Calculated properties

Within LDA, In₂Al₂NAs₃ [Pm] is found to have a density of states within about 0.2 eV of the Fermi level of 0.083 states/eV per atom.
PbSiGe₂ [P3m1] was studied in PBEsol, where its density of states within about 0.2 eV of the Fermi level equals 0.195 states/eV per atom.
NiSi [Pmmn] (+1.2% uniaxial strain along [010]) was studied in PBEsol, where its lowest optical phonon at the zone centre (negative if imaginary) equals 177.3 cm⁻¹.
Within PET-OMat-S (machine-learned potential), Fe4N [Pm-3m] is found to have an energy of formation of -0.07 eV per atom. In experiments on it, the formation enthalpy is -2.6 kcal/mol, or -0.0225 eV/atom (γ' face-centred cubic).
Within MACE-MPA-0 (machine-learned potential), BeZn₂ [Amm2] is found to have an energy of formation of 0.15 eV per atom.
Within PBE, KBiZr₂O₆ [Pmm2] (at 7.5 GPa) is found to have a theoretical band gap of 3.62 eV.
Within rigid-ion Morse (force field), SnO2 [R32] is found to have a volume of 29.0 Å³ per atom. As measured, SnO2 (P42/mnm) has a volume of 11.91 Å³/atom (diffraction).
RuNbN₂ [P3m1] (at 6 GPa) was studied in PET-OMAD-S (machine-learned potential), where its volume equals 12.0 Å³ per atom.
Within PET-MAD-S 1.6 (machine-learned potential), B2 WMo (+0.75% biaxial strain in the (001) plane) is found to have an energy relative to the unstrained cell of 1.952 meV/atom and a mean in-plane stress, positive in tension of 2.661 GPa.
Within rev-vdW-DF2, WMo₃Se₂Te₆ [P6̄m2] (+1.12% shear strain between [11-20] and [1-100]) is found to have a mean distance to the nearest neighbour of 2.670 Å, a shortest distance from Se to its first shell of neighbours of 2.566 Å and a longest distance from Se to its first shell of neighbours of 2.575 Å.
Within PET-MAD-S 1.6 (machine-learned potential), RuPt [R3̄m] (+0.5% biaxial strain in the (0001) plane) is found to have a volume of 14.4 Å³ per atom.
Within PBE, InGa₂Al₃P₆ [Cm] is found to have a theoretical smallest direct gap of 1.730 eV.
Within PET-OMat-S (machine-learned potential), HfZrSi₂O₈ [I4̄m2] (-1.6% uniaxial strain along [100]) is found to have a volume of 11.0 Å³ per atom.
RbAgGeF₆ [P3m1] (-0.8% uniaxial strain along [0001]) was studied in LDA, where its theoretical smallest direct gap equals 2.725 eV.
A 2D form of TaWSe₄ was studied in r2SCAN+rVV10, where its work function equals 5.48 eV.
Within PBE, NbAl [P6̄m2] is found to have a density of states within about 0.2 eV of the Fermi level of 0.685 states/eV per atom and a mean Fermi velocity of 4.784 10⁵ m/s.
ZrTa₃Si₄ [Pmmm] was studied in PET-OMat-S (machine-learned potential), where its energy of formation equals -0.28 eV per atom.
Ga₆P₃As₂Sb [P1] was studied in LDA, where its theoretical band gap equals 0.24 eV.
Within RPBE, PbSi₂Ge₃ [Cm] is found to have a theoretical band gap of 0.00 eV.
GeBi₃SbTe₇ [P3m1] (+1.2% biaxial strain in the (0001) plane) was studied in rev-vdW-DF2 (remark: doubtful: the gap is so narrow that the bands may be inverted), where its mean electron mass equals 0.11 electron masses.
Within HSE06@PBE, bulk Janus 3R-MoSSe (-2% biaxial strain in the (0001) plane) is found to have a theoretical smallest direct gap of 2.370 eV.
Sr2H3NO6 [P-62m] was studied in PBEsol, where its theoretical smallest direct gap equals 3.211 eV.
CeMg2Si2-type BaPd₂As₂ was studied in MS2, where its density of states within about 0.2 eV of the Fermi level equals 0.331 states/eV per atom.
InAlO₃ [R32] (-3.6% biaxial strain in the (10-10) plane, other dimensions held) was studied in PBEsol, where its theoretical smallest direct gap equals 3.052 eV.
Sn₂SiGeO₈ [P1] (-0.8% biaxial strain in the (010) plane) was studied in PBE0, where its theoretical smallest direct gap equals 5.043 eV.
Within optB88-vdW, NbWMo₂Se₈ [Pmm2] (-1.6% biaxial strain in the (010) plane) (remark: doubtful) is found to have a density of states within about 0.4 eV of the Fermi level of 0.278 states/eV per atom.
Ag₃Cu₂NiSn₂ [Amm2] (-2.25% biaxial strain in the (010) plane) was studied in r2SCAN, where its density of states within about 0.2 eV of the Fermi level equals 0.382 states/eV per atom.
VMnB₄ [Pmmm] (+2.4% biaxial strain in the (100) plane) was studied in PBE, where its longest distance from Mn to its first shell of neighbours equals 2.336 Å and its strain normal to the (100) plane equals -0.863 %.
Within PET-OMAD-S (machine-learned potential), Cd₃SnSe₃Te [P3m1] (on the lattice of Cd3ZnSe3Te) (remark: without LO-TO splitting) is found to have a top optical phonon of 220 cm⁻¹.
BaCaSn2O6 [P4/mmm] was studied in PBEsol (remark: doubtful), where its hole mass (harmonic mean over directions) equals 1.698 m_e.
Within LDA, RhNi₅Al₆ [P4/mmm] is found to have a volume of 11.7 Å³ per atom.
Within PBEsol, Pd₂LiBi [Fm3̄m] is found to have a lowest optical phonon at the zone centre (negative if imaginary) of 92.91 cm⁻¹.